Computed values

1. Ag2AuAsTe4 (P2/m), 197Au Mössbauer spectrum: r2SCAN+rVV10 quadrupole splitting ΔE_Q of Au 1.73 mm/s, gold electric field gradient (V_zz) 16.0 ×10²¹ V/m², EFG asymmetry (Au) 0.35
2. 4Ha-TaSe₂: r2SCAN meta-GGA Weiss temperature 284 K
3. orthorhombic Ag₂WO₄ (Pnn2, orthorhombic), structure relaxed at the r²SCAN level: G0W0@HSE06 computed bandgap energy 3.73 eV [observed: optical gap 3.22 eV (at an unstated temperature, on a commercial sample)]
4. cubic Ca₄Mg₄Fe₃H₂₂ (P4̄3m, cubic), valence-band holes: HSE06 with spin–orbit coupling (remark: The holes are so heavy that they may hop rather than move in bands, which the calculation assumes) Seebeck coefficient S at T = 900 K and doping concentration 1e+18 cm⁻³ 957 uV/K, Seebeck coefficient S at T = 900 K and doping concentration 1e+19 cm⁻³ 759 uV/K, Seebeck coefficient S at T = 900 K and doping concentration 1e+20 cm⁻³ 561 uV/K, Seebeck coefficient S at T = 900 K and doping concentration 1e+21 cm⁻³ 364 uV/K
5. monoclinic Sr₃Ag₄Au₂ (C2/m, monoclinic): r2SCAN meta-GGA gold electric field gradient (V_zz) 23.2 ×10²¹ V/m², EFG asymmetry (Au) 0.07, absolute value of eQV_zz/h at the gold nucleus 307 MHz, highest NQR transition frequency for Au 154 MHz
6. WSi₂(001) (I4/mmm) deposited on Ta₅B₆(010) (Cmmm): r2SCAN+rVV10 W_sep 5.03 J/m2, smallest cross-interface atomic separation 2.31 Å, contact potential difference (CPD) 0.25 eV
7. tetragonal TaNiIrZn (I4̄m2, tetragonal): r2SCAN meta-GGA tantalum electric field gradient (V_zz) -4.10 ×10²¹ V/m², absolute value of eQV_zz/h at the tantalum nucleus 314 MHz, highest NQR transition frequency for Ta 67.4 MHz
8. La3IrAu (Cmcm): r2SCAN meta-GGA iridium electric field gradient (V_zz) 6.74 ×10²¹ V/m², EFG asymmetry (Ir) 0.92, absolute value of eQV_zz/h at the iridium nucleus 133 MHz, highest NQR transition frequency for Ir 75.3 MHz, gold electric field gradient (V_zz) -26.5 ×10²¹ V/m², EFG asymmetry (Au) 0.12